{"compound": "GaS", "space_group": "P63mc", "system": "sheet, 1 layer", "method": "r2SCAN+D3(BJ)", "theoretical band gap [eV]": 2.9, "lab value": "GaS (2H hexagonal, P63/mmc): band gap = 2.7 eV (few layers, 5 layers, spectroscopic imaging ellipsometry)"}
{"compound": "InAlPAs", "space_group": "R3m", "system": "neutral Al vacancy, 28-atom supercell, elemental reference states", "method": "DFT (r2SCAN)", "remark": "doubtful: it includes the strain energy of another functional's geometry", "defect formation energy [eV]": 4.8}
{"compound": "PdNiGe2(010)", "space_group": "Pmc2_1", "system": "18.0 Å thick film", "method": "DFT-PBEsol", "surface energy [J/m2]": 1.7}
{"compound": "HfTa2C3(001)", "space_group": "Cmcm", "system": "6.7 Å thick film", "method": "DFT-PBEsol", "theoretical band gap [eV]": 0.0}
{"compound": "In4AlPAs4", "space_group": "Imm2", "method": "DFT (LDA)", "remark": "doubtful: it includes the strain energy of another functional's geometry", "energy of formation [eV/atom]": -0.3}
{"compound": "SnPbS2", "space_group": "P4/mmm", "system": "(110) surface, 11.8 Å film", "method": "hybrid DFT (HSE06)", "theoretical smallest direct gap [eV]": 1.538}
{"compound": "Cd2SSe(10-10)", "space_group": "P6_3mc", "system": "7.3 Å thick film", "method": "DFT-PBEsol", "surface energy [J/m2]": 0.4}
{"compound": "β-Si3N4(0001)", "space_group": "P6_3/m", "system": "5.8 Å thick film", "method": "hybrid DFT (HSE06)", "theoretical band gap [eV]": 3.6, "lab value": "bulk Si3N4 (cubic spinel, Fd-3m): band gap = 4.8 eV (powder, soft X-ray absorption and emission spectroscopy)"}
{"compound": "GaAl4As5(11-20)", "space_group": "R3m", "system": "6.1 Å thick film", "method": "DFT (LDA)", "ionization energy [eV]": 5.4}
{"compound": "Ag10Cu2Sn3Sb", "space_group": "Pm", "system": "neutral Ag vacancy (site 6 of 10), 32-atom cell", "method": "DFT (r2SCAN)", "mean outward shift of the defect site's first shell of neighbours [Å]": -0.040, "largest shift of a host atom [Å]": 0.119}
{"compound": "SiGe2N4", "space_group": "P21/m", "system": "neutral N vacancy (site 3 of 4), 28-atom cell, from the pure elements", "method": "DFT-PBEsol", "remark": "doubtful", "defect formation energy [eV]": 4.2}
{"compound": "RuNiAl6", "space_group": "P-6m2", "system": "(11-20) surface, 8.4 Å film", "method": "DFT (LDA)", "density of states within about 0.2 eV of the Fermi level [states/eV per atom]": 0.343}
{"compound": "InGaP2", "space_group": "R-3m", "method": "DFT (r2SCAN)", "density of states within about 0.4 eV of the Fermi level [states/eV per atom]": 0.430}
{"compound": "Si3C2Ge", "space_group": "I-4m2", "system": "(100) surface, 9.8 Å film", "method": "revPBE+D3(BJ)", "density of states within about 0.2 eV of the Fermi level [states/eV per atom]": 0.124}
{"compound": "Ca3Ag3PSb2", "space_group": "P-6", "method": "AM05", "remark": "doubtful: it includes the strain energy of another functional's geometry", "energy of formation [eV/atom]": -0.7}
{"compound": "ZrNBr", "space_group": "Pmmn", "system": "2D sheet, number of layers: 2", "method": "PBE+D3(BJ)", "ionization energy [eV]": 6.4}
{"compound": "Mg3Zn2S5", "space_group": "I4/mmm", "method": "DFT (r2SCAN)", "lattice constant a [Å]": 3.641, "lattice constant c [Å]": 25.75}
{"compound": "IrPdGe", "space_group": "P4/nmm", "system": "neutral antisite Pd on the Ir sublattice, 24-atom supercell, elemental reference states", "method": "DFT-PBE", "defect formation energy [eV]": -0.8}
{"compound": "Li2MnN2", "space_group": "P-3m1", "system": "C substituting for N, 12.5% C", "method": "DFT-PBEsol", "net spin moment of the cell [μB]": 11, "largest spin moment on one atom [μB]": 2.449}
{"compound": "SnGeSe4", "system": "sheet", "method": "DFT-PBEsol", "electron affinity [eV]": 5.5}
{"compound": "monoclinic GeP", "space_group": "C2/m", "system": "sheet, 2 layers", "method": "rev-vdW-DF2", "theoretical band gap [eV]": 0.8, "lab value": "bulk GeP (C2/m): band gap = 0.9 eV"}
{"compound": "Ca2Mg2CdCuS6", "space_group": "P31m", "method": "PET-OMat-S (machine-learned potential)", "highest zone-centre vibration of the computed cell [cm⁻¹]": 300.7}
{"compound": "Y3Au2(100)", "space_group": "P4/mbm", "system": "12.1 Å thick film", "method": "DFT (r2SCAN)", "work function [eV]": 3.5}
{"compound": "RhMnS4(010)", "space_group": "P2_1/c", "system": "11.0 Å thick film", "method": "vdW-DF-C09", "remark": "doubtful: it includes the strain energy of another functional's geometry", "surface energy [J/m2]": 1.6}